DFT results

[HSE06@PBE] ordered Hf0.75Zr0.25Se2 (space group C2/m, #12), isolated sheet, 2-layer-thick film: electron affinity = 4.69 eV
[DFT-PBEsol] ZnCd2Se2Te (space group Cm, #8), neutral vacant Cd site (site 4 of 4), 36-atom cell, chemical potentials of the pure elements: formation energy = 2.66 eV
[DFT-r2SCAN] ZrGeTe4 (space group Cmc21, #36), neutral Ge-on-Zr antisite, 36-atom cell, chemical potentials of the pure elements: formation energy = 4.28 eV
[PBEsol+D3] Ga2BP3 (space group Cc): computed widest gap near the Fermi level = 0.974 eV, computed gap between filled and empty levels = 0.974 eV
[DFT-PBEsol] ordered Ga0.5Al0.5P0.5As0.5 (space group R3m, #160), Ge incorporated on the Al sublattice, on 1 of 7 sublattice sites: substitution energy = 1.74 eV
[DFT-PBE] ordered Hg0.2Zn0.8Te (space group Cm, #8), neutral Hg-on-Te antisite (site 1 of 5), 30-site supercell (remark: doubtful): computed widest gap near the Fermi level = 0.229 eV
[GFN1-xTB (tight binding)] Si3C (space group P-4m2, #115), neutral vacant Si site (next to 2 C), 32-site supercell: density of states within about 0.4 eV of the Fermi level = 0.252 states/eV per atom
[SevenNet-0 (machine-learned potential)] cubic palladium diselenide, neutral vacant Pd site, in the palladium-rich limit, using a cell of 24 atoms: formation energy = 0.91 eV
[DFT (LDA)] chalcopyrite copper indium sulfide (space group I-42d, #122), (110) face, d_slab = 7.8 Å: electron affinity = 4.52 eV [experimental value: CuInS2 (chalcopyrite, I-42d): electron affinity 4.04 eV]
[r²SCAN+D4] beryllium chloride (space group P-3m1, #164), isolated sheet, 1 monolayer: cleavage energy = 0.17 J/m2
[EAM (force field)] fcc cobalt: volume = 11.3 Å³/atom [experimental value: volume 11.13 Å³/atom (291 K, diffraction)]
[PET-OMat-S (machine-learned potential)] W3Nb (space group Cmmm, #65), (010) face, d_slab = 6.7 Å: surface energy = 2.99 J/m2
[DFT-PBE] L12 Ni3Mn (space group Pm-3m, #221), (111) face, d_slab = 8.1 Å: density of states within about 0.2 eV of the Fermi level = 1.148 states/eV per atom, spin polarisation near the Fermi level = -15.17 %, largest spin moment on one atom = 3.550 μB
[DFT-r2SCAN] ordered Mg0.5Cd0.5Se0.25Te0.75 (space group C2, #5), Sb incorporated on the Te sublattice (site 1 of 2), dopant: Sb, 8.33%: lattice constant a = 14.47 Å, lattice constant b = 6.331 Å, lattice constant c = 6.336 Å, mean distance from the doped site to its 4 nearest neighbours = 2.806 Å, change in volume per atom = -0.004 %
[RPBE] MoTa2N3 (space group R32, #155): formation energy = -0.71 eV/atom
[B3LYP+D4] ordered Cd0.5Hg0.5Te (space group P3m1, #156): computed band gap = 0.88 eV
[DFT-PBEsol] NiTiGeSi (space group Pmn21, #31), (100) face, d_slab = 5.8 Å: density of states within about 0.2 eV of the Fermi level = 0.765 states/eV per atom
[MACE-MPA-0 (machine-learned potential)] Sc2Al3In3O12 (space group R3): volume = 11.0 Å³/atom
[DFT-PBEsol] CoMgF4 (space group Cmmm, #65), (010) face, d_slab = 6.6 Å: mean distance to the nearest neighbour = 1.954 Å, distance between the film's outermost nuclei = 6.221 Å, shortest distance between two atoms = 1.911 Å
[PBEsol+D3(BJ)] ordered In0.25Ga0.75Se (space group P21/m, #11), isolated sheet, 3-layer-thick film (remark: doubtful): electron affinity = 4.09 eV
[PW91] ordered Ga0.5Al1.5O3 (space group R3, #146), Hg incorporated on the Ga sublattice, on 1 of 4 sublattice sites: net spin moment of the cell = 1 μB, largest spin moment on one atom = 0.162 μB
[DFT (LDA)] NiPdGeSi (space group Pmc21, #26): lowest optical phonon at the zone centre (negative if imaginary) = 120.4 cm⁻¹
[DFT (LDA)] ordered Hf0.5Zr0.5S1.5Se0.5 (space group Cm, #8) (remark: doubtful): electron effective mass = 0.52 m_e
[PET-OMat-S+D3(BJ) (machine-learned potential)] ordered In0.75Ga0.25Se0.625S0.375 (space group Pm, #6): formation energy = -0.53 eV/atom